VSnS4 [P3m1] by PBE+D3(BJ) → volume per atom 19.8 A^3/atom
Sr2FeTaO6 [P4/mmm], -0.8% uniaxial strain along [100] by DFT-r2SCAN → volume per atom 12.7 A^3/atom [observed: unstrained Sr2FeTaO6 (P21/c): volume 12.57 Å³/atom (diffraction)]
NiAs-type IrSn [P63/mmc], +3% uniaxial strain parallel to [1-100] by DFT-PBE → volume per atom 20.1 A^3/atom [observed: unstrained IrSn (P63/mmc): volume 19.05 Å³/atom (diffraction)]
fluorite-type nickel disilicide, -1.5% uniaxial strain parallel to [001] by DFT (LDA) → D(E) averaged from about 0.2 eV below to about 0.2 eV above E_F 0.291 states/eV per atom, mean carrier speed at the Fermi energy 6.739 10⁵ m/s
Pb2SnTiO6 [P4mm] by MACE-MPA-0 (machine-learned potential) → C11 223.4 GPa, C12 62.81 GPa, C13 67.90 GPa, C33 70.32 GPa, C44 -41.67 GPa
ordered GaP0.4As0.6 [I-4m2], -0.5% uniaxial strain parallel to [100] by DFT-PBE → hole eff. mass (directional harmonic avg.) 0.112 m_e, strain energy per atom 0.246 meV per atom, tension-positive uniaxial stress -0.581 GPa
GeSiN2O [P21], -2.4% biaxial strain in the (001) plane by PET-OMat-S (machine-learned potential) → strain energy per atom 11.69 meV per atom, avg. in-plane stress (+ = tension) -6.022 GPa
Ag5HgSbO6 [P-31c], -2.4% (11-20) biaxial strain by MACE-MPA-0 (machine-learned potential) → strain energy per atom 6.233 meV per atom, avg. in-plane stress (+ = tension) -2.643 GPa
ZrMo3Fe3Si6 [Cmm2], under 10 GPa pressure by DFT-PBE (remark: not the ground state) → D(E) averaged from about 0.4 eV below to about 0.4 eV above E_F 0.656 states/eV per atom, near-E_F spin polarization -9.24 %, max. atomic spin moment m_s 1.838 μ_B
cubic cesium lead tribromide [Pm-3m] by GW (G0W0 from PBE) → calculated band gap E_g 2.73 eV
MgScGaO4 [R3m] by DFT-HSE06 → calculated smallest valence-to-conduction band gap at the same k-point 4.993 eV
AgTiS2 [C2/m] by DFT-PBEsol → formation energy -0.96 eV per atom
TaVN2 [P3m1], under biaxial strain of -3% in the (0001) plane, other dimensions fixed by DFT-PBE → D(E) averaged from about 0.2 eV below to about 0.2 eV above E_F 0.350 states/eV per atom, mean carrier speed at the Fermi energy 2.555 10⁵ m/s, strain energy per atom 34.21 meV per atom, avg. in-plane stress (+ = tension) -16.18 GPa
PbGe [F-43m], -0.8% uniaxial strain along [111] by DFT (LDA) → volume per atom 31.1 A^3/atom
Ga3Al3As5Sb [Cm] by DFT-r2SCAN → calculated band gap E_g 0.92 eV
fluorite cadmium(II) fluoride by DFT-r2SCAN → electron band mass 0.40 m_e [observed: electron mass 0.4 m_e]